Calculated properties

Crystal, Symmetry, Case, expt., Theory, Remark, Result
hexagonal CsMnI₃ (cesium manganese iodide), P6₃/mmc, under +3.6% shear between [1-100] and [0001], "unstrained CsMnI3 (P63/mmc): ordered moment = 3.7 μB (powder, for Mn, neutron diffraction)", LDA, -, largest atomic spin magnetic moment 4.202 μ_B; strain energy per atom 0.725 meV per atom; shearing stress (τ) 0.195 GPa
trigonal intermetallic Fe₃CoPd₂, P3m1, -, -, MS2, -, density of states within about 0.2 eV of the Fermi energy 0.888 states/eV per atom; spin polarization near the Fermi level -61.95 %; largest atomic spin magnetic moment 2.898 μ_B
cubic SrTiO₃, -, -, "density = 5.12 g/cm³ (293 K), a = 3.9 Å (cubic perovskite, ceramic, 298 K, powder XRD)", GGA-PBEsol, -, ρ 5.152 g/cc; mean nearest-neighbour distance 2.109 Å; unit-cell parameter a 3.896 Å; average of the 6 shortest interatomic distances from the Ti site 1.948 Å
rhombohedral CrBr₃ (chromium bromide), R-3, "uniaxial [1-100] strain of -1.5%, laterally clamped", -, rev-vdW-DF2, -, mean nearest-neighbour distance 2.496 Å; min. Br–1NN distance 2.495 Å; largest Br–ligand distance in the first coordination shell 2.504 Å
rhombohedral graphite (C), R-3m, R-3m (form 2) before relaxation, -, AIREBO (force field), doubtful: it includes the strain energy of another functional's geometry, relative energy vs. the P63/mmc polymorph -0.42 meV per atom
HfZrNi2Si4, Pm, -, -, PET-OMat-S (machine-learned potential), -, atomic volume 14.3 A^3/atom
L10 PtFe, P4/mmm, -, "ordered moment = 2.8 μB (for Fe, by neutron diffraction, on a bulk sample)", GGA-PBE, -, density of states within about 0.4 eV of the Fermi energy 1.068 states/eV per atom; largest atomic spin magnetic moment 2.999 μ_B
ScCd, Pm-3m, on the lattice of AuCd, -, GGA-PBEsol, without LO-TO splitting, maximum zone-center phonon frequency (no LO-TO splitting) 226 cm-1
KCu2VSe4, Ama2, "-3% biaxial strain in the (100) plane, other dimensions held", -, GGA-PBE, -, directionally averaged hole effective mass (harmonic mean) 0.853 m0; strain energy per atom 9.770 meV per atom; average in-plane stress (tensile positive) -2.093 GPa
trigonal ZnSiN₂, P3m1, -, -, rVV10, -, electron effective mass 0.22 m0
monoclinic ordered Ge₀.₂₅Si₀.₇₅O₂, C2, -0.5% strain applied along the [010] axis, -, GLLB-SC, -, directionally averaged hole effective mass (harmonic mean) 2.835 m0
rhombohedral Co₃PtGeSi₃, R3, "+2.4% biaxial strain parallel to (0001), zero out-of-plane strain", -, GGA-PBE, -, calculated energy gap 0.00 eV